Calculated properties

r2SCAN+D4 gives pyrite copper ditelluride an enthalpy of formation of -0.01 eV per atom.
r2SCAN meta-GGA predicts that the Na-Pd compound NaPd3 (P6_3/mmc) has an enthalpy of formation of 0.00 eV per atom.
r2SCAN meta-GGA predicts that Ba9W7O27 (R-3m) has a magnetic moment of 0.01 μB per atom.
r2SCAN meta-GGA gives copper gallium aluminum oxide (Cu2GaAlO4) (C2/m) a calculated energy band gap of 1.76 eV. Experiment gives CuAl0.5Ga0.5O2 (alloy, R-3m) a band gap of 2.84 eV (optical absorption).
r2SCAN meta-GGA predicts that Hf4Zr2SiN8 (I4/mmm) has a shear modulus μ of 173 GPa and a Young modulus of 423 GPa.
RPBE gives the (0 0 1) surface plane of tantalum telluride (Ta3Te2) (I4/mmm) a ΔE_S (RPBE) of 1.24 eV.
a learned potential, on a structure that the potential relaxed and DFT didn't predicts that hafnium titanium niobium carbide (Hf2TiNb4C5) (P-1) has a volume after relaxation with a machine-learning interatomic potential instead of DFT of 13.03 Å³/atom, a formation energy from a machine-learning potential on its own relaxed structure without DFT relaxation of -0.779 eV per atom and an energy relative to competing phases from a machine-learning potential, on a geometry optimized with the potential but not with DFT of 52 meV/atom.
r2SCAN meta-GGA gives Nb9Rh26Pd9 (Cm) an enthalpy of formation of -0.46 eV per atom.
derived from HSE06, and from the study of a defect (r2SCAN, against HSE06's band edges, with one trapped carrier's self-interaction removed) gives Li on Zn's site in Cs2Zn3S4 (Ibam) a depth of the dopant acceptor level from the nearest band edge of 0.83 eV.
r2SCAN meta-GGA gives the Co-Ir-Zn-Al compound CoIrZnAl (F-43m) a ρ_calc of 11.15 g/cm³, an energy above the convex hull of competing phases of 75 meV/atom, an E_coh of 4.70 eV per atom and a DOS at the Fermi level of 0.23 per eV per atom.
r2SCAN meta-GGA predicts that the Mg-Ni-Sn compound MgNi4Sn (F-43m) has a ρ_calc of 7.98 g/cm³, an energy above the convex hull of competing phases of 61 meV/atom, an E_coh of 4.04 eV per atom and a DOS at the Fermi level of 1.00 per eV per atom.
PBEsol ΔSCF, scaled to measurement predicts that C2 Gd1 K1 O6 (Pmc2_1) has an estimated lowest 4f→5d absorption energy of Ce³⁺ of 3.59 eV.
r2SCAN meta-GGA predicts that Mo3Pd25In4 (Pm-3m) has a shear modulus μ of 72 GPa and a Young modulus of 192 GPa.
r2SCAN+rVV10 predicts that Ba5 Br2 Ga2 In2 Sn4 (R-3m) has a shear modulus μ of 19 GPa and a Young modulus of 48 GPa.
r2SCAN+rVV10 gives the (1 0 0) surface plane of potassium bismuth titanium oxide (KBiTiO4) (P2_1/c) (against: CdTe) a semi-local DFT ionization potential (IP) of 3.87 eV and a semilocal EA of 1.07 eV.
r2SCAN meta-GGA gives beryllium rhodium oxide (BeRh2O4) (Fd-3m) a ρ_calc of 6.90 g/cm³ and an E_coh of 5.06 eV per atom.